compound & symmetry & measured & functional & cell volume per atom [Å3/atom] \\
\hline
gamma-CuTi-type TiAg & - & TiAg (P4/mmm): volume = 17.17 Å³/atom (diffraction) & EAM (force field) & 17.7 \\
BeZn4Se5 & I-4m2 & - & PBE & 22.3 \\